Simulation summary

| formula | space group | method | volume [Å³/atom] | experiment |
|---|---|---|---|---|
| BaS3 | P-421m | HSEsol | 23.9 | BaS3 (P21212): volume 24.16 Å³/atom (diffraction) |
| orthorhombic NaSrAuHgAs$_{2}$ | Pmma | DFT-PBEsol | 24.4 | - |
| hexagonal Nb$_{2}$ReN$_{3}$ | P$\bar{6}$2m | DFT-r2SCAN | 11.3 | - |
| monoclinic ScSb$_{3}$S$_{6}$ | P2$_{1}$/m | r2SCAN+rVV10 | 25.0 | - |
| triclinic CuMoO$_{3}$ | P$\bar{1}$ | DFT-r2SCAN | 12.8 | - |
| triclinic Lu$_{2}$ZrO$_{5}$ | P$\bar{1}$ | DFT-r2SCAN | 13.0 | - |
| Cu2CdSiTe2Se2 | Fmm2 | HSEsol | 24.5 | - |
| orthorhombic La$_{2}$FeRhTe$_{6}$ | Cmcm | r2SCAN+rVV10 | 28.6 | - |
| tetragonal Pd$_{2}$SiS$_{4}$ | P4/nmm | rev-vdW-DF2 | 20.5 | - |
| tetragonal WNiRu | P4/nmm | DFT-r2SCAN | 13.5 | - |
| monoclinic Ta$_{2}$NbO$_{8}$ | C2 | DFT-r2SCAN | 13.3 | - |
| triclinic Sr$_{4}$Y$_{2}$(Se$_{2}$)(P$_{2}$Se$_{6}$)Se$_{4}$ | P$\bar{1}$ | DFT-r2SCAN | 30.4 | - |